| Compound | Symmetry | Case | Functional | Result | observed |
|---|---|---|---|---|---|
| PbSb2O6-type MnSb₂O₆ | - | - | DFT-HSE06 | magnetization M 0.56 Bohr magnetons per atom | saturation moment per atom = 0.5444 μB (powder, in a saturating field, 2.4 K, pulsed-field magnetisation up to 25 T) |
| NaScW2O8 | I-4 | - | MS-B86bl | formation energy -2.26 eV atom⁻¹ | - |
| BiInY₆O₂ | Fm3̄m | under uniaxial strain of +1% in the [110] direction | DFT (LDA) | volume 20.8 A^3/atom | - |
| PbZn3TeSe2S | Pm | - | MACE-MPA-0 (machine-learned potential) | shear modulus (VRH average) 11.14 GPa; VRH Young's modulus 30.55 GPa; Γ-point frequency of the computational cell's topmost phonon branch 271.1 cm⁻¹; ΔH_mix relative to PbZn₃TeSe₃ (Pm) and PbZn₃TeS₃ (Pm) -7.934 meV/atom; Poisson's ratio (Hill) 0.371; speed of sound (longitudinal, polycrystalline) 3.152 km s⁻¹ | - |
| ZrHfN₂ | P6₃/mmc | - | PET-OMat-S (machine-learned potential) | shear modulus (VRH average) 159.1 GPa; VRH Young's modulus 389.9 GPa; elastic modulus C11 452.4 GPa; elastic modulus C12 136.5 GPa; elastic modulus C13 129.0 GPa; elastic modulus C33 436.4 GPa | - |
| zinc-blende BeSe | - | under +1.12% shear between [001] and [110] | DFT-HSE06 | calculated band gap 3.48 eV | unstrained BeSe (F-43m): band gap = 4.2 eV |
| Al₂AgNiRu | I4mm | (001) in-plane biaxial strain of +1.5% | v2-sregTM | average DOS within approximately ±0.2 eV of the Fermi level 0.401 states/eV per atom | - |
| Co₂RuScC | P4/mmm | - | DFT-PBEsol | magnetization M 0.19 Bohr magnetons per atom | - |